Calculations on tetragonal TaCrSr2O6 in I4/m with r2SCANh (remark: not the ground state) yield a strong optical absorption onset E_onset at 10 μm⁻¹ of 5.242 eV, a R at 589 nm of 13.04 %, a refractive index n (λ = 589 nm) of 2.131, an absorption index k at 589 nm of 0.000, a refractive index n (λ = 193 nm) of 2.684 and an absorption index k at 193 nm of 0.570.
With PBEsol, we obtain for tetragonal ZnCr in P4/nmm (+−+− spin arrangement) a unit-cell parameter a of 2.924 Å, a c-axis lattice parameter of 5.843 Å, a D_calc of 7.803 g/cm³ and a ⟨d_NN⟩ of 2.437 Å.
Calculations on orthorhombic SnHgCu2Se2S2 in Fmm2 (-1.6% equibiaxial strain in (001)) with r2SCAN yield a unit-cell parameter a of 7.959 Å, a unit-cell edge length b of 7.969 Å, a c-axis lattice parameter of 11.46 Å, a D_calc of 6.106 g/cm³, a ⟨d_NN⟩ of 2.380 Å and a shortest Cu nearest-neighbour distance of 2.285 Å.
Calculations on RbAlPH in P63mc with PBEsol yield an electron band mass of 0.43 m_e.
Calculations on orthorhombic C5H3I2N in Fmm2 (+1.5% axial strain in the [100] direction) with PET-OMat-S+D3(BJ) (machine-learned potential) yield an average volume per atom of 16.0 Å³/atom. Measurements on unstrained C5H3I2N (Fmm2) find a volume of 16.30 Å³/atom (148 K, diffraction).
Calculations on orthorhombic Ag3Ni5 in Fmmm (-1.2% axial strain in the [100] direction) with PBEsol yield a density of states within about 0.2 eV of the Fermi energy of 1.396 states/eV per atom, a spin polarization near the Fermi level of -64.97 %, a highest spin moment of any atom of 0.480 μB, an elastic strain energy of 1.027 meV per atom and a stress along the uniaxial loading direction (positive for tension) of -2.291 GPa.
With PBEsol, we obtain for Ti8CoPd3 in P4/mmm (+1% biaxial strain in the (110) plane) a density of states within about 0.4 eV of the Fermi energy of 0.827 states/eV per atom, a spin polarization near the Fermi level of -0.58 %, an elastic strain energy of 1.385 meV per atom and an average in-plane stress (tensile positive) of 2.207 GPa.
With HSE06+D3, we obtain for rhombohedral C3I3N3 in R-3c (at 4.5 GPa) a theoretical direct band gap of 3.114 eV.
Calculations on Rb4BeAsP in R3m (on the lattice of Cs4BeAsP) with r2SCAN yield a theoretical band-gap energy of 0.91 eV.
With PBEsol, we obtain for tetragonal Hg4SSeTe2 in I-4 an average volume per atom of 30.7 Å³/atom.
Calculations on tetragonal TiIn2FCl4 in P4/mmm with HSE06 yield a formation energy from the elements of -1.68 eV/atom.
With PBEsol, we obtain for monoclinic Cu6Ba3SiGe2 in C2/m (56% unlike-species pairs, C2/m ordering) a formation energy from the elements of -0.27 eV/atom.